First-principles data

Within DFT-HSE06, LiIrF5 [C2/c] is found to have a computed Eg of 2.31 eV.

LiAg₄F₇ [No. 1] was studied in DFT-r2SCAN, where its computed Eg equals 0.45 eV.

Within DFT-HSE06, RbPO₂F₂ [No. 62] is found to have a computed Eg of 7.30 eV.

Within DFT-HSE06, SrCaF₄ [No. 36] is found to have a computed Eg of 8.12 eV.

KSi₂N₃ [No. 36] was studied in DFT-r2SCAN, where its computed Eg equals 4.28 eV.

half-Heusler ZrRhSb was studied in r2SCAN+rVV10, where its computed Eg equals 1.31 eV.

Within DFT-HSE06, Rb3BS3 [P21/c] is found to have a computed Eg of 3.67 eV.

rhombohedral Sb₂Se₃ [No. 166] was studied in DFT-HSE06, where its computed Eg equals 0.32 eV. When Sb2Se3 (orthorhombic, Pnma) is measured, the band gap is 1.2 eV.

Within DFT-HSE06, Mg₂WO₅ [No. 63] is found to have a computed Eg of 3.91 eV.

Ba₃P₂S₈ [No. 164] was studied in DFT-HSE06, where its computed Eg equals 3.06 eV.

BaAs₂P [No. 12] was studied in r2SCAN+rVV10, where its computed Eg equals 0.61 eV.

monoclinic BaBiO3 [C2/m] was studied in DFT-HSE06, where its computed Eg equals 0.68 eV.

Within DFT-HSE06, Ba₄Hf₃O₁₀ [No. 139] is found to have a computed Eg of 5.18 eV.

Within DFT-r2SCAN, tetragonal KN₃ [No. 140] is found to have a computed Eg of 4.67 eV.

Within GW (G0W0 from HSE06), Ba₂Ta₂O₇ [No. 63] is found to have a computed Eg of 5.30 eV.

Within GW (G0W0 from r2SCAN), ZrNI [No. 166] (start: r²SCAN) is found to have a computed Eg of 2.01 eV.

Within r2SCAN0, cubic CaZrO3 [Pm-3m] is found to have a computed Eg of 6.09 eV.

PbSb2O6-type SrSb₂O₆ was studied in r2SCANh, where its computed Eg equals 4.73 eV. In the lab, it shows a band gap of 5.0 eV (powder, optical).

CsSbO2 [C2/c] was studied in DFT-HSE06, where its computed Eg equals 3.42 eV.

Ge2Te3 [P-31m] was studied in vdW-DF-cx, where its computed Eg equals 0.00 eV.

Zn₂SnGeP₄ [No. 82] was studied in DFT-HSE06, where its computed Eg equals 1.89 eV.

Mg₂ZnSe₂S [No. 36] was studied in DFT-HSE06, where its computed Eg equals 3.54 eV.

Bi₂Sn₂Te₅ [No. 164] was studied in DFT-HSE06 (remark: without spin-orbit coupling), where its computed Eg equals 0.70 eV.

Rb₂WS₄ [No. 62] was studied in DFT-HSE06, where its computed Eg equals 2.76 eV.